Calculated properties

compound & symmetry & system & method & remark & result & experiment \\
\hline
Zr8C3N5 & C2/m & C2/m order with 29% unlike pairs & DFT (PBEsol) & - & density of states within about 0.4 eV of the Fermi energy 0.277 states/eV per atom; energy relative to the Cm ordering 9.698 meV per atom & - \\
cubic Mg2Sn & - & at 2 GPa & DFT (PBE) & - & a-axis lattice constant 6.710 angstrom; ρ 3.679 g/cm3; average distance from each atom to its closest neighbor 2.906 angstrom; shortest Mg–neighbor distance in the first coordination shell 2.906 angstrom; maximum distance from Mg to its first-shell neighbors 2.906 angstrom; volume change -4.348 % & Mg2Sn (antifluorite, Fm-3m) at ambient pressure: a = 6.765 Å (298 K), density = 3.59 g/cm³ \\
PtSi & Pm-3m & - & DFT (PBE) & - & B_0 184 GPa & - \\
Zn2SbBr & P3m1 & - & DFT (PBE) & doubtful & average electron speed at the Fermi level 3.385 10⁵ m/s & - \\
VMoN2 & P-6m2 & - & DFT (PBE) & - & ΔH_f -0.65 eV/atom & - \\
IrCo2Si6 & P-3m1 & - & DFT (LDA) & - & density of states within about 0.2 eV of the Fermi energy 0.342 states/eV per atom & - \\
PbIn2O4 & Ama2 & - & WC & - & theoretical energy band gap 2.43 eV & - \\
Magnéli phase V5O9 & - & +2.4% biaxial strain in the (001) plane & DFT (PBEsol) & - & maximum distance from V to its first-shell neighbors 2.121 angstrom; strain along the (001) plane normal -1.889 % & - \\
STAS (Sr3Al3Si2TaO14) & - & - & SevenNet-l3i5+D3(BJ) (machine-learned potential) & - & B_0 104 GPa & - \\
Mo4Se3Te5 & Pm & -3% biaxial strain in the (001) plane & PBE+D2 & doubtful & direction-averaged hole mass m_h (harmonic mean) 0.735 m₀ & - \\
Mg2Hg2SeTe3 & Pm & - & SevenNet-0 (machine-learned potential) & - & B_0 37 GPa & - \\
Y3ScCu4 & Im-3m & - & DFT (r2SCAN) & - & density of states within about 0.2 eV of the Fermi energy 0.597 states/eV per atom & - \\
Co3PtNi3 & R3m & +2% uniaxial strain along [0001] & DFT (PBEsol) & - & total magnetic moment per atom 1.02 Bohr magnetons per atom & - \\
BiSbSTe2 & - & sheet, +3% biaxial strain in its plane & DFT (PBE) & doubtful & ionization potential (IP) 5.34 eV & - \\
NaV2Cr3O8 & Cm & - & PBE+U & - & ΔH_f -2.35 eV/atom & - \\
Zn3Se2Te & P3m1 & - & DFT (PBEsol) & - & direction-averaged hole mass m_h (harmonic mean) 0.229 m₀ & - \\
ZnSnPAs & I2_12_12_1 & - & DFT (PBEsol) & - & transverse acoustic velocity v_T in polycrystalline form 2.670 km s⁻¹; θ_D from elastic constants 308.4 K & - \\
MoTe2 & - & nanosheet, +0.75% uniaxial strain in its plane, at right angles to a shortest lattice vector & DFT (PBE) & - & in-plane transverse strain -0.622 % & - \\
LuCuO2 & R-3m & at 1.5 GPa & PET-MAD-S 1.6+D3(BJ) (machine-learned potential) & - & V/N 14.1 A^3/atom & - \\
defect chalcopyrite ZnGa2Se4 & I-4 & +1% biaxial strain in the (001) plane & PET-OMat-S (machine-learned potential) & - & total energy per atom referenced to zero strain 0.843 meV per atom; mean biaxial stress (tension positive) 0.532 GPa & - \\
alpha-HGaO2 & Pnma & - & DFT (PBEsol) & doubtful & direction-averaged hole mass m_h (harmonic mean) 2.677 m₀ & - \\
AlB2 & P6/mmm & -3% biaxial strain in the (0001) plane & MACE-MPA-0 (machine-learned potential) & without LO-TO splitting & highest phonon wavenumber at q = 0 (without LO–TO splitting) 784 cm⁻¹ & unstrained AlB2 (hexagonal AlB2-type, P6/mmm): highest zone-centre phonon = 980 cm⁻¹ (Raman scattering) \\
Cs2TiCl3Br3 & R3m & at 3 GPa & MACE-MPA-0 (machine-learned potential) & - & V/N 29.4 A^3/atom & - \\
CuPt-ordered GaAlAs2 & R3m & at 0.5 GPa & DFT (r2SCAN) & - & lowest zone-center optical phonon frequency (negative if imaginary) 68.93 cm⁻¹ & - \\
NaBiTi2O6 & P4mm & +0.5% biaxial strain in the (001) plane & SevenNet-l3i5+D3(BJ) (machine-learned potential) & - & total energy per atom referenced to zero strain 0.218 meV per atom; mean biaxial stress (tension positive) 0.589 GPa & - \\
Si2GeO6 & C222 & +2.4% uniaxial strain along [100] & PET-OMat-S (machine-learned potential) & - & total energy per atom referenced to zero strain 3.212 meV per atom; σ (uniaxial, tension positive) 2.903 GPa & - \\
MnFe2Co2 & Fmmm & - & MEAM (force field) & - & VRH shear modulus G 70.80 GPa; Hill-averaged Young's modulus 188.1 GPa & - \\
MgZnCd2O4 & Cmc21 & -3.6% biaxial strain in the (010) plane & CHGNet 0.3.0 (machine-learned potential) & - & V/N 14.1 A^3/atom & - \\
Ge5Sn3 & P3m1 & -3.6% uniaxial strain along [0001] & PBE0 & doubtful: the step to a band edge, which was taken from another method's bands, may not hold here & theoretical E_g^dir 0.544 eV & - \\
B1 ZrN & - & - & DFT (PBEsol) & - & V/N 11.8 A^3/atom & volume = 11.99 Å³/atom (diffraction) \\
Sr2HfSnO6 & Fm-3m & at 6 GPa & optB88-vdW & - & direction-averaged hole mass m_h (harmonic mean) 1.194 m₀ & - \\
Sn3SO6 & - & nanosheet, on the lattice of Pb3SO6 & PBE0@PBE & - & theoretical E_g^dir 3.885 eV & - \\